DFT results

crystal & symmetry & system & theory & remark & result & measured \\
\hline
monoclinic RuCo4(0 0 1) slab & C2/m, monoclinic & slab thickness = 5.3 Å & DFT-r2SCAN & doubtful: it includes the strain energy of another functional's geometry & surface energy 2.78 J/m² & - \\
hexagonal Mn5Si3 & P63/mcm, hexagonal & Co substitutional on Mn (8-fold site), 10% Co substitution & MS2 & - & density of states within about 0.4 eV of the Fermi level 0.569 states/eV per atom; spin polarisation near the Fermi level -24.60 %; net spin moment of the cell 24.94 μB; largest spin moment on one atom 3.053 μB & - \\
hexagonal LuHf2Zr(11-20) slab & P-6m2, hexagonal & slab thickness = 6.4 Å & DFT-PBE & doubtful: it includes the strain energy of another functional's geometry & surface energy 1.55 J/m² & - \\
monoclinic SnGe2N4 & P21/m, monoclinic & neutral Sn-site vacancy, 28 atoms per supercell & DFT (LDA) & - & theoretical gap between filled and empty levels 0.000 eV & - \\
trigonal ordered Mg0.25Zn0.75O(11-20) slab & P3m1, trigonal & slab thickness = 6.4 Å & HSE06@PBE & - & theoretical band gap 3.62 eV & Mg0.25Zn0.75O (alloy, P63mc): band gap = 3.83 eV (film, optical absorption) \\
tetragonal MnFe(1 1 0) slab & P4/mmm, tetragonal & slab thickness = 5.1 Å & DFT-PBE & doubtful & work function 4.81 eV & - \\
monoclinic Cu2InAlO4 & P2/m, monoclinic & neutral In-on-Al antisite defect, -0.8% equibiaxial strain in (001) ∥ {0001}_hex, supercell size: 32 atoms & DFT-PBE & - & theoretical widest gap near the Fermi level 0.862 eV; theoretical gap between filled and empty levels 0.862 eV & - \\
tetragonal CrNbO4(1 0 0) slab & I-4m2, tetragonal & slab thickness = 5.8 Å & DFT-PBEsol & - & surface energy 1.12 J/m² & - \\
LiOH & - & neutral Li vacancy in a sheet, 24-atom cell & WC & - & work function 5.10 eV & - \\
tetragonal FeNi5Ga2N2 & I4/mmm, tetragonal & - & DFT-PBE & - & volume 10.9 Å³ per atom & - \\
nickeline (NiAs) & P63/mmc & neutral Ni-on-As antisite, 32-atom cell & DFT-PBEsol & - & density of states within about 0.4 eV of the Fermi level 0.632 states/eV per atom & - \\
HfO2 & P42/nmc & (100) surface, 9.0 Å film & SCAN & - & electron affinity 1.81 eV & HfO2 (phase not stated): electron affinity = 2.7 eV \\
orthorhombic ordered Sb2Se1.5Te1.5 & Pmn21, orthorhombic & - & PBE+D3(BJ) & - & lowest optical phonon at the zone centre (negative if imaginary) 14.79 cm⁻¹ & - \\
ScAlO3 & R3c & - & DFT-PBE & doubtful: it includes the strain energy of another functional's geometry & formation energy -3.23 eV per atom & - \\
rhombohedral ordered Sn0.25Si0.75(11-20) slab & R3m, rhombohedral & 6.1 Å layer with hydrogen surface passivation & HSE06@PBE & - & theoretical smallest direct gap 2.071 eV & - \\
tetragonal RuCoSi2 & P4/mmm, tetragonal & - & DFT-PBEsol & - & formation energy -0.60 eV per atom & - \\